DFT results

* orthorhombic CaHg2Cd2S5 (calcium mercury cadmium sulfide) (Imm2, #44): HSE06 hybrid DFT formation energy per atom -0.81 eV atom⁻¹
* tetragonal H2 Li1 N1 (P-421m, #113): r2SCAN+D3(BJ) formation energy per atom -0.58 eV atom⁻¹; vs experiment: H2 Li1 N1 (I-4): formation enthalpy -179.5 kJ/mol, or -0.4651 eV/atom (powder, 298.15 K, National Bureau of Standards selected thermochemical value)
* VPd2Pt (P4/mmm): HSE06 hybrid DFT lowest optical-branch frequency at the BZ center (negative for an imaginary mode) 122.0 1/cm
* monoclinic HfZrTiS6 (hafnium zirconium titanium sulfide) (Cm, #8): r2SCAN+D3(BJ) (remark: doubtful: the cell and its end members may not have kept one structure) HfZr2S6–HfTi2S6 mixing energy (C2/m endmembers as reference) 9.387 meV per atom
* Ni4Zn3Al (I4/mmm): r2SCAN meta-GGA formation energy per atom -0.36 eV atom⁻¹
* monoclinic Ge1 Hg1 Na2 S1 Se3 (Cm, #8): DFT-LDA (remark: doubtful: the gap is so narrow that the bands may be inverted) CBM effective mass 0.13 m_0
* cubic Co-Ni-Mn compound Co3NiMn4 (Im-3m, #229): r2SCAN meta-GGA formation energy per atom -0.21 eV atom⁻¹
* triclinic ScBiS2 (scandium bismuth sulfide) (P1, #1): rev-vdW-DF2 volume 25.3 A^3/atom